At the PBEsol level, SrHfV2O8 (space group C2/m) shows a static k value of 13.8.

According to PBEsol, LiYPdSi (space group F-43m) (remark: doubtful) has a static k value of 25.5.

At the r²SCAN level, Mg2LiGaS4 (space group I-42m) shows a static k value of 6.7.

At the PBEsol level, spinel ZnGa2O4 (space group Fd-3m) (-1.5% strain along the [111] axis, no transverse cell relaxation) shows a static k value of 10.8. In experiments on ZnGa2O4 (spinel, Fd-3m), the static permittivity is 9.8 (at 9 GHz, depends on ceramic density).

At the r²SCAN+D4 level, Ca3BAsO3 (space group P63/mmc) shows a static k value of 12.6.

According to r²SCAN+D4, AlAs has a static k value of 10.1. Measurements on it find a static permittivity of 10.06 (300 K, derived from the measured refractive index).

At the PBEsol level, InAl4P4As (space group R3m) (-1% axial strain in the [1-100] direction) shows a static k value of 11.2.

At the PBEsol level, Cs2AuI (space group Fm-3m) shows a static k value of 8.7.

At the PBEsol level, Sr6SbAs2Br3 (space group C2/m) (remark: doubtful) shows a static k value of 14.1.

At the PBEsol level, Mg2Sc3AlO8 (space group R-3m) shows a static k value of 13.4.

At the PBEsol level, KLiSn2Br6 (space group R3) shows a static k value of 38.4.

According to r²SCAN+D3(BJ), AcScSO6 (space group P312) has a static k value of 18.5.

According to PBEsol, YBS3 (space group C2/m) has a static k value of 14.1.

According to PBEsol, Rb2Ag2HfS4 (space group C222) has a static k value of 10.0.

At the PBEsol level, tI16-B2CO (under 10 GPa) shows a static k value of 10.8.

At the PBEsol level, SrThCl6 (space group R-3) ([11-20], [0001] shear strain component = +0.75%) shows a static k value of 7.5.

At the r²SCAN+D3(BJ) level, α-cristobalite SiO2 (space group P41212) shows a static k value of 4.0. Measurements on SiO2 (P41212) find a static permittivity of 3.81 (cristobalite, ceramic, microwave frequency).

According to PBEsol, CaHOBr (space group P63mc) (using the SrHOBr cell parameters) has a static k value of 10.0.

At the PBEsol level, Rb3K3TeS2Se3 (space group R3) (remark: doubtful) shows a static k value of 6.7.

According to PBEsol, Li2InGaSe4 (space group I-4) (+3% uniaxial strain along [001]) has a static k value of 9.0.

At the r²SCAN+D3(BJ)-ATM level, LiCuSc2Se4 (space group I-42m) ([100], [001] shear strain component = +5.4%) shows a static k value of 9.0.

According to PBEsol, InGaSTe2 (space group Cc) (remark: doubtful) has a static k value of 13.4.

According to r²SCAN, YAgSSe (space group Cmm2) (+2.25% axial strain in the [010] direction) (remark: doubtful) has a static k value of 18.3.

At the PBEsol level, Ba2GeS4 (space group Ama2) (using the Ba2SiS4 cell parameters) shows a static k value of 11.4.

At the PBEsol level, KYO2 (space group P63/mmc) shows a static k value of 13.7.

At the PBEsol level, GaAl5N6 (space group P31m) shows a static k value of 9.0.

At the r²SCAN level, Na2CdGeSe4 (space group I-42m) shows a static k value of 15.5.

At the PBEsol level, Li2AcAlTe2SeS (space group Cm) shows a static k value of 16.2.

According to PBEsol, Cs2MoO2S2 (space group C2/c) (biaxially strained by -2.4% in the (001) plane) has a static k value of 6.3.

According to PBEsol, CuAlGaS3Br (space group Cm) ([001], [010] shear strain component = +1.5%) (remark: doubtful) has a static k value of 8.4.

At the PBEsol level, Rb2Li2Cd2Se3S (space group C2) shows a static k value of 11.3.

According to PBEsol, rhombohedral perovskite KNbO3 has a static k value of 43.7. When KNbO3 (Amm2) is measured, the static permittivity is 1000 (single crystal, component paired with r42).